Calculated properties

At the TASK level, C10O10Tc2 (space group C2/c) shows a theoretical minimum vertical band gap of 3.433 eV.

At the DD-RSH-CAM level, CsKTeF6 (space group P312) shows a theoretical minimum vertical band gap of 8.461 eV and a median photon energy hν for optical transitions of 15.82 eV.

At the PBEsol+D3(BJ) level, C4F6 (space group R-3m) (+3% biaxial strain in the (0001) plane) shows a strain energy per atom of 3.163 meV atom⁻¹ and an average in-plane normal stress (+ tensile, − compressive) of 1.277 GPa.

At the r²SCAN+rVV10 level, KCo2S2 (potassium cobalt sulfide) (space group I4/mmm) shows an E_f of -0.8 eV/atom.

At the PET-OMat-S (machine-learned potential) level, Ti3Nb2C4 (space group C2/m) (remark: without LO-TO splitting) shows an ω_max(Γ) of 684 cm^-1.

According to r²SCAN, Mn3Pd2Ni (space group Imma) has a cell volume per atom of 14 A^3/atom.

At the PBEsol level, Li7In intermetallic (space group P-1) shows an E_f of -0.1 eV/atom.

According to r²SCAN, Ru3Ni3Ge2Si2 (space group Cm) (-0.5% biaxial strain in the (010) plane) has a longest Ru bond length in the first coordination shell of 3.197 angstrom and a relative change in the (010) interplanar spacing of 0.498 %.

At the PET-OMAD-S (machine-learned potential) level, Y4SeS3 (space group Cmmm) (remark: without LO-TO splitting) shows an ω_max(Γ) of 323 cm^-1.

According to PET-OMAD-S (machine-learned potential), cadmium germanium phosphide (space group Amm2) has a cell volume per atom of 23 A^3/atom. In experiments on CdGeP2 (I-42d), the volume is 22.15 Å³/atom (diffraction).

At the PBEsol level, ScBiS3 (scandium bismuth sulfide) (space group R3c) (+1% biaxial strain in the (0001) plane) shows a strain energy per atom of 1.441 meV atom⁻¹ and an average in-plane normal stress (+ tensile, − compressive) of 1.025 GPa.

At the HSE06 level, RbAmO2F2 (space group R-3m) (remark: doubtful: the run may have ended in a false, metastable or unconverged electronic or spin state) shows a maximum spin magnetic moment on a single atom of 3.544 Bohr magnetons.

At the r²SCAN+rVV10 level, CsRhS2 (space group R3m) shows an orientationally averaged effective hole mass (harmonic average) of 1.197 mₑ.

At the r²SCAN level, SrCd2Sb2 (space group P-3m1) shows an elastic constant C33 of 67.85 GPa, an elastic constant C44 of 14.81 GPa, a VRH Poisson's ratio of 0.289, a polycrystalline longitudinal sound velocity of 3.431 km s⁻¹, a S-wave velocity of the polycrystalline material of 1.868 km s⁻¹ and a Debye temperature derived from elastic moduli of 197.9 K.

According to PBEsol, Pd5Ni intermetallic (space group P-62m) has an electronic DOS in a window of about ±0.2 eV centered on the Fermi energy of 1.835 states/eV per atom, a spin polarisation near the Fermi level of -61.02 %, a G_VRH of 54.60 GPa, a Young's modulus (Voigt–Reuss–Hill average) of 150.3 GPa, an elastic constant C11 of 296.8 GPa and an elastic constant C12 of 164.5 GPa.

According to PBEsol, Rb2UBr6 (rubidium uranium bromide) (space group Fm-3m) (+4.5% biaxial strain in the (001) plane, other dimensions held) has a maximum spin magnetic moment on a single atom of 1.928 Bohr magnetons, a strain energy per atom of 9.255 meV atom⁻¹ and an average in-plane normal stress (+ tensile, − compressive) of 0.797 GPa.

At the MACE-MPA-0 (machine-learned potential) level, TaVB4 (space group Pmma) shows an E_f of -0.7 eV/atom.

According to PBEsol, CdHgZn2S4 (cadmium mercury zinc sulfide) (space group Aem2) has an orientationally averaged effective hole mass (harmonic average) of 0.284 mₑ and an energy relative to the ordered I-4 structure of 3.874 meV atom⁻¹.

At the MACE-MPA-0 (machine-learned potential) level, TiIr intermetallic (space group Pmma) shows a frequency of the highest optical mode at Γ in the computed cell of 264.7 cm^-1.

At the OFR2 level, Sr2La2ZnW2O12 (space group R-3) (remark: doubtful) shows an electron effective mass m* of 2.13 mₑ.

At the r²SCAN level, UIr6Ge6 (uranium iridium germanide) (space group P6/mmm) (remark: not the ground state) shows a cell volume per atom of 16 A^3/atom.

At the HSE06 level, MgNiC2 (magnesium nickel carbide) (space group P4/nmm) shows an E_f of 0.2 eV/atom.

According to PBEsol, Cr7Ga3 intermetallic (space group C2/m) (remark: doubtful) has a polycrystalline longitudinal sound velocity of 5.809 km s⁻¹, a S-wave velocity of the polycrystalline material of 3.258 km s⁻¹ and a Debye temperature derived from elastic moduli of 465.7 K.

According to GW (G₀W₀@HSE06), Al2TeSe (space group P63mc) has a theoretical minimum vertical band gap of 2.871 eV.

According to N12, AgZn5 intermetallic (space group Cmmm) (+2.4% biaxial strain in the (001) plane) has a theoretical bandgap of 0.0 eV.

At the GW (G₀W₀@r²SCAN) level, CaSbAsO6 (space group P-31m) (on the lattice of SrSbAsO6) shows a theoretical bandgap of 5.2 eV.

According to PBEsol, NaBaP (sodium barium phosphide) (space group F-43m) has a k (193 nm) of 1.583.

At the rev-vdW-DF2 level, In2GaTe2S (space group P4mm) (at 4 GPa) shows an electronic DOS in a window of about ±0.2 eV centered on the Fermi energy of 0.403 states/eV per atom.

At the r²SCAN+rVV10 level, Tl2HfBr5I (space group I4mm) shows an E_f of -1.5 eV/atom.

According to r²SCAN, tritungsten carbide (space group Pnma) has an electronic DOS in a window of about ±0.4 eV centered on the Fermi energy of 0.395 states/eV per atom.

According to PBEsol, Y2Ni3SnGe4 (yttrium nickel tin germanide) (space group P-4m2) has an E_f of -0.6 eV/atom.

According to PBEsol, BaCu2O2 (space group I41/amd) (+3% uniaxial strain along [001]) has a strain energy per atom of 4.219 meV atom⁻¹ and a uniaxial stress σ (positive in tension) of 2.856 GPa.